DFT results

1. tetragonal Sc6GaN7 (I4/mmm), substitutional Mg on the Sc site (Mg_Sc) (site 1 of 3), 8.33% Mg-doped: r²SCAN calculated largest gap near E_F 0.454 eV, calculated HOMO-LUMO energy gap ΔE_HL 0.000 eV
2. monoclinic Y4ZnPdAu2Al8 (Cm): r²SCAN average volume per atom 19.1 Å3/atom
3. LaScO3 (P-6m2): GGA-PBEsol average volume per atom 18.3 Å3/atom; vs measured: LaScO3 (Pnma): volume = 13.31 Å³/atom (diffraction)
4. BaSn2Ge2 (I4/mmm), (100) surface, 4.9 Å film: HSE density of states within about 0.2 eV of the Fermi energy 0.424 states/eV per atom
5. LaSF (P-6m2), (11-20) surface, 8.2 Å film: SevenNet-0 (machine-learned potential) surface formation energy 0.65 J m-2
6. Pt2Cu, (001) film, about 11 Å thick: r²SCAN+SOC density of states within about 0.2 eV of the Fermi energy 1.241 states/eV per atom
7. Cd7BiSe8 (Cm), close pair: SG4 (remark: doubtful: it includes the strain energy of another functional's geometry) pair association energy (negative favors association) -0.562 eV
8. trigonal Hf2Ti3Nb3C4 (P3m1), substitutional P on the C site (P_C) (site 3 of 4), 1 of 16 replaced: HSE density of states within about 0.4 eV of the Fermi energy 0.499 states/eV per atom
9. orthorhombic Ca3MgS2O2 (Cmmm): DFT-LDA calculated band gap E_g 2.23 eV
10. tetragonal NiAgAl2 (P4/mmm), (1 1 0) face, 6.1 Å slab: GGA-PBEsol surface formation energy 1.34 J m-2
11. trigonal HfTaSe3Te (P3m1): r²SCAN+rVV10+SOC density of states within about 0.4 eV of the Fermi energy 0.359 states/eV per atom
12. orthorhombic Cs3RbBr4F4 (Amm2): mBEEF (remark: doubtful) hole eff. mass (directional harmonic avg.) 3.269 m_0
13. orthorhombic Ca2Pt7GaP3 (F222), substitutional Sb on the P site (Sb_P) (4-fold site), 1 of 12 replaced: SCAN+rVV10 density of states within about 0.4 eV of the Fermi energy 0.333 states/eV per atom
14. tetragonal tantalum monoarsenide (TaAs) (I4_1md), substitutional Si on the As site (Si_As), 1 of 18 replaced: r²SCAN+rVV10 calculated HOMO-LUMO energy gap ΔE_HL 0.000 eV
15. rhombohedral GaSF (R3m): HSE06+D3(BJ) calculated smallest valence-to-conduction band gap at the same k-point 4.608 eV
16. Ga5AlN4As2 (Cm), Sb substituting for N (site 2 of 4), 1 in 12: r²SCAN+D3(BJ)-ATM substitutional energy 1.57 eV